First-principles data

Q: What does r²SCAN give for the Al2Nb3 (100) surface [#127] (slab thickness = 10.4 Å)?
A: The calculated energy band gap is 0.00 eV.

Q: What does HSE06 give for In3PAs2 [#6]?
A: The calculated energy band gap is 0.72 eV.
Measurements on In3PAs2 (alloy, F-43m) find a band gap of 0.7 eV (0 K, transmission edge and photoluminescence).

Q: What does LDA give for the MoCs2OBr5 (100) surface [#107] (slab thickness = 11.2 Å)?
A: The calculated energy band gap is 0.20 eV.

Q: What does PBEsol give for the SnGeTe3 (010) surface [#46] (slab thickness = 6.3 Å)?
A: The calculated energy band gap is 0.00 eV.

Q: What does r²SCAN give for the (100) surface of CoGe [Pnma] (13.4 Å film)?
A: The calculated energy band gap is 0.00 eV.
As measured, bulk CoGe (P213) has a band gap of 0 eV (metallic, no gap).

Task: estimate the PBEsol result for a (100)-oriented film of IrHf2Si2 (~8 Å thick, indexed on the ordered crystal's axes, outermost Ir replaced by Ru).
Answer: calculated energy band gap 0.00 eV

Q: What does HSE06 give for the Co5MoTi6 (010) surface [#65] (slab thickness = 18.8 Å)?
A: The calculated energy band gap is 0.00 eV.

Task: estimate the PBEsol+DMFT result for AlZnFe2 [#123].
Answer: calculated energy band gap 0.00 eV

Q: What does r²SCAN give for MnAu2Ag [I-4m2]?
A: The calculated energy band gap is 0.00 eV.

Task: estimate the r²SCAN result for Mg5SrTe6 [#12].
Answer: calculated energy band gap 1.42 eV

Task: estimate the HSE12s result for Co2NbHf3 [#123].
Answer: calculated energy band gap 0.00 eV

Task: estimate the PBEsol result for the Ti3ZrN2 (010) surface [#38] (slab thickness = 3.5 Å).
Answer: calculated energy band gap 0.00 eV